DFT results

Within PBEsol, RhPt7 (Fm-3m) is found to have a density of states within about 0.2 eV of the Fermi level of 1.870 states/eV per atom. NbTiSb (P4/nmm) was studied in SCAN+rVV10, where its density of states within about 0.2 eV of the Fermi level equals 0.526 states/eV per atom. NiFeCu2Co6 (Amm2) (fixed Co6Pd2FeNi cell) was studied in GAM, where its density of states within about 0.2 eV of the Fermi level equals 0.955 states/eV per atom, its spin polarisation near the Fermi level equals -69.27 % and its largest spin moment on one atom equals 2.887 μB. ZnCuRhHf (I-4m2) (fixed HfRhPtZn cell) was studied in r2SCAN, where its density of states within about 0.2 eV of the Fermi level equals 0.632 states/eV per atom and its mean Fermi velocity equals 3.127 10⁵ m/s. PbCdAg2O4 (P2/m) (fixed Na2CdPbO4 cell) was studied in PBEsol, where its density of states within about 0.2 eV of the Fermi level equals 0.295 states/eV per atom. Within r2SCAN, PrRbO2 (R-3m) is found to have a density of states within about 0.2 eV of the Fermi level of 0.931 states/eV per atom, a mean Fermi velocity of 0.818 10⁵ m/s, a spin polarisation near the Fermi level of 100 % and a largest spin moment on one atom of 1.866 μB. Within LDA, Bi5GeS4 (I4/m) is found to have a density of states within about 0.2 eV of the Fermi level of 0.588 states/eV per atom. Within r2SCAN, YNi2B2 (Fddd) (+2% uniaxial strain along [001], other dimensions held) is found to have a density of states within about 0.2 eV of the Fermi level of 0.552 states/eV per atom, an energy relative to the unstrained cell of 3.584 meV/atom and a uniaxial stress, positive in tension of 4.326 GPa. lead iron tantalate (Pb2FeTaO6) (P4/mmm) was studied in TPSS (remark: not the ground state), where its density of states within about 0.2 eV of the Fermi level equals 0.254 states/eV per atom, its spin polarisation near the Fermi level equals -51.98 % and its largest spin moment on one atom equals 3.657 μB. In the lab, Pb2FeTaO6 (alloy, R3m) shows an ordered moment of 3.08 μB (for Fe, 10 K, neutron powder diffraction). FeCo2InN (P4/mmm) was studied in PBEsol+SOC, where its density of states within about 0.2 eV of the Fermi level equals 1.053 states/eV per atom, its largest spin moment on one atom equals 1.612 μB and its largest orbital moment on one atom, in size equals 0.062 μB. AlZn2Y (P63/mmc) was studied in HSE06, where its density of states within about 0.2 eV of the Fermi level equals 0.175 states/eV per atom, its shear modulus (Hill average) equals 46.86 GPa, its Young's modulus (Hill average) equals 116.0 GPa, its elastic constant C11 equals 141.6 GPa, its elastic constant C12 equals 57.86 GPa and its elastic constant C13 equals 44.59 GPa. Fe6N (P-31m) was studied in r2SCAN, where its density of states within about 0.2 eV of the Fermi level equals 0.820 states/eV per atom, its spin polarisation near the Fermi level equals -48.42 % and its largest spin moment on one atom equals 2.660 μB.